Q: What does PET-OMat-S (machine-learned potential) give for cubic V3NbN4 (Pm-3m)?
A: The volume is 9.5 Å³/atom.

Task: estimate the PBEsol result for B2 cobalt aluminide (Pm-3m) (+2% uniaxial deformation along [001]).
Answer: density 6.297 g/cm³, mean distance to the nearest neighbour 2.451 Å, shortest distance from Co to its first shell of neighbours 2.451 Å, longest distance from Co to its first shell of neighbours 2.451 Å and mean transverse strain -0.612 %
Experimentally, unstrained CoAl (B2, Pm-3m) has a density of 6.14 g/cm³ (from lattice parameters).

Q: What does PET-OMat-S (machine-learned potential) give for tetragonal CoPtCuAl3 (P4mm)?
A: The elastic constant C44 is 92.48 GPa and the Poisson's ratio (Hill average) is 0.384.

Q: What does PBEsol give for alpha-germanium telluride (R3m)?
A: The elastic Debye temperature is 253.1 K.
Measurements on it find a Debye temperature of 205 K (trigonal, distorted NaCl, calorimetric, 3-D Debye fit to heat capacity, 50 K to room temperature).

Task: estimate the PBEsol result for trigonal ZrWC (P3m1).
Answer: formation energy -0.39 eV/atom

Q: What does WC give for cubic HfC (hafnium carbide) (Fm-3m) (lattice parameters set to TaC values)?
A: The computed band gap is 0.00 eV.

Q: What does PET-OMat-S+D3(BJ) (machine-learned potential) give for tetragonal ordered AlAs0.5P0.5 (P-4m2) (superlattice with a 4 + 4 repeat)?
A: The mean lattice thermal conductivity at 300 K is 37.21 W/(m K), the lattice thermal conductivity across the c axis at 300 K is 43.06 W/(m K), the lattice thermal conductivity along the c axis at 300 K is 25.51 W/(m K) and the mean lattice thermal conductivity at 300 K with a single isotope of each element is 37.21 W/(m K).

Q: What does PET-OMAD-S (machine-learned potential) give for calcite-type zinc carbonate?
A: The shear modulus (Hill average) is 58.07 GPa, the Young's modulus (Hill average) is 151.1 GPa, the elastic constant C11 is 257.5 GPa, the elastic constant C12 is 106.8 GPa, the elastic constant C13 is 72.71 GPa and the elastic constant C33 is 163.1 GPa.

Task: estimate the PBEsol result for Ag2AlInTe4 (I-4) (remark: doubtful).
Answer: static dielectric constant 13.3

Q: What does PBEsol give for FeB-type titanium monoboride?
A: The formation energy is -0.89 eV/atom.
As measured, it has a formation enthalpy of -160.25 kJ/mol (298 K).

Q: What does PBEsol give for tetragonal NbRuGe2 (I-4m2)?
A: The lowest optical phonon at the zone centre (negative if imaginary) is -41.90 cm⁻¹.

Q: What does LDA give for hexagonal TaW2CN2 (P-6m2) (lattice parameters set to TaNb2CN2 values)?
A: The density of states within about 0.2 eV of the Fermi level is 0.320 states/eV per atom.

Q: What does r²SCAN give for tetragonal TiNbCN (I41md)?
A: The volume is 10.4 Å³/atom.

Task: estimate the SevenNet-l3i5 (machine-learned potential) result for GeSiC2 (R3m) (-1.2% biaxial strain in the (11-20) plane).
Answer: volume 11.8 Å³/atom

Q: What does PBEsol give for rhombohedral ZrSiC2 (R3m) (lattice parameters set to TiSiC2 values)?
A: The computed smallest direct gap is 0.936 eV.

Task: estimate the MS2 result for tetragonal GaBAs2 (P-4m2) (-2% (001) biaxial strain).
Answer: volume 17.2 Å³/atom

Task: estimate the LDA result for cubic LiIrIn2 (Fm-3m).
Answer: bulk modulus 131 GPa

Task: estimate the WC result for trigonal TiWC (P3m1).
Answer: density of states within about 0.2 eV of the Fermi level 0.343 states/eV per atom and mean Fermi velocity 2.193 10⁵ m/s

Q: What does r²SCAN give for kotulskite (PdTe) (P63/mmc) (+1.5% biaxial strain in the (0001) plane)?
A: The density of states within about 0.2 eV of the Fermi level is 0.495 states/eV per atom, the mean Fermi velocity is 5.983 10⁵ m/s, the Drude plasma energy (mean over directions) is 5.770 eV, the Drude plasma energy (in the basal plane) is 5.257 eV, the Drude plasma energy (along c) is 6.679 eV and the resistivity times mean free path, ρλ (mean over directions) is 9.658 10⁻¹⁶ Ω m².

Task: estimate the PBEsol result for A15 V3Au (Pm-3n).
Answer: Poisson's ratio (Hill average) 0.339, longitudinal speed of sound in a polycrystal 5.466 km/s, transverse speed of sound in a polycrystal 2.696 km/s and elastic Debye temperature 375.1 K

Task: estimate the MS2 result for ceria (CeO2) (+0.75% (001) biaxial strain).
Answer: volume 13.4 Å³/atom
As measured, unstrained CeO2 (Fm-3m) has a volume of 13.19 Å³/atom (295 K, diffraction).

Q: What does PET-MAD-S 1.6+D3(BJ) (machine-learned potential) give for tetragonal GePbC2 (P-4m2)?
A: The volume is 14.9 Å³/atom.

Q: What does RPBE give for B2 IrAl (Pm-3m)?
A: The bulk modulus is 227 GPa.

Q: What does rev-vdW-DF2 give for rhombohedral ZrTiC (R3m)?
A: The density of states within about 0.2 eV of the Fermi level is 0.555 states/eV per atom and the mean Fermi velocity is 3.184 10⁵ m/s.